First-principles data

[PBEsol] CRhV2 in R3m (remark: without LO-TO splitting): maximum zone-center phonon frequency (no LO-TO splitting) = 744 cm-1
[PBEsol] Pt9SbSn2 in P4/mmm, Ir_Pt defect (site 2 of 4), 1 in 18: energy of substitution = 0.51 eV
[r2SCAN+rVV10] Cl2MoO2 in Cc, two-dimensional (2D) nanosheet, 1 layer: calculated minimum direct band gap = 2.570 eV
[PBEsol] Zn3HgS2Se2 in C2: heat of formation = -0.59 eV atom⁻¹
[vdW-DF-C09] CuAlTe2 in I-42d, Ni substituting for Al, 10% Ni (remark: doubtful: the moment doesn't fit the electron count, so bands are partly filled on this k-mesh): total spin moment per cell = 2.177 μ_B, maximum local spin moment = 0.958 μ_B
[SG4] InRu2Sn in P4/mmm: DOS within ~0.4 eV of EF = 0.615 states/eV per atom
[r2SCAN+rVV10] Cl4Mn in C2/c, neutral Cl_i defect, 30-atom cell, Mn-rich: energy of formation = 2.19 eV
[PBEsol] Nb2O5 in C2/m: unit-cell parameter a = 8.439 Å, b-axis lattice constant = 6.713 Å, unit-cell edge length c = 5.687 Å, lattice angle β of the conventional cell = 129.8 degrees
[r2SCAN] Al2FeMn, film, in (110) orientation,, about 8 Å thick, with Co for the outermost Fe: net spin moment = 1.23 Bohr magnetons per atom
[WC] TiAu2 in I4/mmm: net spin moment = 0.11 Bohr magnetons per atom
[PBEsol] Nb3B4 in Immm: DOS within ~0.2 eV of EF = 0.288 states/eV per atom
[optB88-vdW] GaMg2O6Pt in R3, neutral V_O defect (site 1 of 2), 40-atom cell: DOS within ~0.4 eV of EF = 0.394 states/eV per atom
[PBEsol] Ag2Cu3Al, (001) film, about 13 Å thick (on the ordered crystal's own axes), with Ni for the outermost Ag: mean nearest-neighbour (NN) spacing = 2.475 Å, separation of the outermost nuclei along the surface normal = 10.49 Å, nearest-neighbor distance between a substituted site and the rest of the film = 2.368 Å
[r2SCAN] In6LaNi4 in I-42m, (001) facet, 9.5 Å film: surface formation energy = 1.30 J m-2
[PET-OMat-S (machine-learned potential)] AuPdSc2 in P4/mmm, neutral V_Pd defect, 32-atom cell, from the pure elements: energy of formation = 2.16 eV
[PBEsol] CaO2, (001) film, about 14 Å thick: ionisation energy = 3.89 eV
[PBEsol] Ga2O4V in Imma, neutral Vac_O defect (next to 2 Ga and 2 V), 28-atom cell: DOS within ~0.4 eV of EF = 0.294 states/eV per atom, total spin moment per cell = 0.000 μ_B, maximum local spin moment = 1.866 μ_B
[HSE06] AlRh9V2 in P4/mmm: DOS within ~0.4 eV of EF = 0.504 states/eV per atom
[r2SCAN] Ge2Mo in P6222: spectral reflectance at 589 nm = 55.06 %, optical constant k at λ = 589 nm = 2.792, index of refraction n for 193 nm light = 2.099, optical constant k at λ = 193 nm = 3.582
[r2SCAN] Po3Ra in P4/mbm, (100) facet, 4.1 Å film: CBM depth below vacuum = 3.66 eV
[LDA] CaO3Sn in P21/c, neutral V_Ca defect, 40-atom cell: calculated max. energy gap near EF = 2.195 eV, calculated E_gap (HOMO-LUMO) = 0.000 eV [observed: undoped CaO3Sn (Pnma): band gap 4.4 eV (powder, diffuse reflectance)]
[r2SCAN] MgPtZr2 in P4mm, neutral Pt_Mg defect, 32-atom cell: DOS within ~0.4 eV of EF = 0.514 states/eV per atom
[PBEsol] Fe2Ni5 in C2/m, (100) facet, 5.0 Å film: mean nearest-neighbour (NN) spacing = 2.382 Å, film thickness t from the outermost nuclear positions = 4.050 Å, shortest interatomic contact = 2.369 Å
[PBEsol] Cu3Au-type Ir3Ti, La_Ti defect, 1 in 8: DOS within ~0.4 eV of EF = 0.762 states/eV per atom